Simulation summary

With GGA-PBE, we obtain for cubic titanium dioxide (space group No. 225) (remark: without LO-TO splitting) a highest optical phonon frequency at Γ of 563 cm^-1. As measured, TiO2 (rutile, P42/mnm) has a highest zone-centre phonon of 826 cm⁻¹ (Raman-active B2g mode).
Calculations on ZrHf3CN3 (space group No. 107) with MACE-MPA-0 (machine-learned potential) (remark: without LO-TO splitting) yield a highest optical phonon frequency at Γ of 580 cm^-1.
Calculations on Mg2CdZn3O6 (space group Cm) (-2.25% uniaxial strain along [001]) with r²SCAN (remark: without LO-TO splitting) yield a highest optical phonon frequency at Γ of 592 cm^-1.
Calculations on indium monotelluride (space group No. 225) with PET-OMat-S (machine-learned potential) (remark: without LO-TO splitting) yield a highest optical phonon frequency at Γ of 67 cm^-1.
With PBE+D3(BJ), we obtain for InAlN2 (space group P3m1) (at 6 GPa) (remark: without LO-TO splitting) a highest optical phonon frequency at Γ of 749 cm^-1.
Calculations on ordered Ge0.25Si0.75 (space group No. 156) with rSCAN (remark: without LO-TO splitting) yield a highest optical phonon frequency at Γ of 496 cm^-1. When Ge0.25Si0.75 (diamond-type random alloy, Fd-3m) is measured, the highest zone-centre phonon is 502 cm⁻¹ (film, 300 K, Raman scattering).
With CHGNet 0.3.0 (machine-learned potential), we obtain for MnFe (space group No. 221) (remark: without LO-TO splitting) a highest optical phonon frequency at Γ of 98 cm^-1.
With GGA-PBEsol, we obtain for ordered Mg0.5Zn0.5O (space group No. 156) (under biaxial strain of -2.25% in the (0001) plane, other dimensions fixed) (remark: without LO-TO splitting) a highest optical phonon frequency at Γ of 580 cm^-1.